DFT results

Crystal & Symmetry & Case & Theory & Result & experimental value \\
\hline
hexagonal OsBa₃N₃ & P6₃/m & - & r2SCAN & formation energy per atom -0.70 eV/atom & - \\
monoclinic Cr₂F₇ & C2/c & - & r²SCAN+U & largest atomic magnetic moment 2.39 Bohr magnetons; saturation magnetic polarisation Js 0.00 T; E(lowest non-FM order) − E(FM) -8 meV per magnetic atom & - \\
hexagonal Pd₃Fe & P6₃/mmc & - & PBE & cell volume per atom 14.7 A^3/atom & - \\
hexagonal Eu₂CaH₆ & P-62m & - & HSE06 & largest atomic magnetic moment 6.69 Bohr magnetons; saturation magnetic polarisation Js 1.39 T; E(lowest non-FM order) − E(FM) 2 meV per magnetic atom & - \\
tetragonal Co₂La & I4₁/amd & - & r2SCAN & cell volume per atom 19.5 A^3/atom & - \\
Ir3SbS7 & R3 & - & r²SCAN+rVV10 & density 7.82 g/cc; E_coh 4.75 eV/atom & - \\
Ruddlesden-Popper Al₂Gd₂SrO₇ & - & - & r2SCAN & shear modulus μ 114.5 GPa; modulus of elasticity 286 GPa & shear modulus = 108.9 GPa (polycrystal, sound velocity), Young's modulus = 257.9 GPa (polycrystal, 95.5% dense, sound velocity) \\
CsNaS & Pnma & - & HSE06 & cell volume per atom 29.9 A^3/atom & CsNaS (P4/nmm): volume = 30.43 Å³/atom (diffraction) \\
rhombohedral PtLa₂I₂ & R-3m & - & r²SCAN+rVV10 & magnetization M 0.00 μ_B/atom & - \\
CdZn2CrTe4 & I222 & - & r²SCAN+rVV10 & largest atomic magnetic moment 3.63 Bohr magnetons; saturation magnetic polarisation Js 0.19 T; absolute value of the spin polarization at EF 100 %; E(lowest non-FM order) − E(FM) 8 meV per magnetic atom & - \\
rock-salt EuSe & - & - & r2SCAN & incompressibility 46 GPa & bulk modulus = 48 GPa (cubic) \\
tetragonal OsRu₂CoTa₄ & I4/mmm & - & r2SCAN & shear modulus μ 79 GPa; modulus of elasticity 216 GPa & - \\
cubic BiRbF₆ & Fm-3m & - & r2SCAN & formation energy per atom -2.37 eV/atom & - \\
orthorhombic HfCaO₃ & - & gap: HSE06, wavelength: 589, thickness: 500 & r²SCAN+rVV10 & calculated Kane energy at the minimum direct band gap 0.59 eV & - \\
MgTi2CN2 & P-3m1 & - & r²SCAN+rVV10 & cell volume per atom 9.9 A^3/atom & - \\
CrTeBr & P3m1 & - & HSE06 & calculated smallest direct band-gap energy Eg,dir 2.23 eV & - \\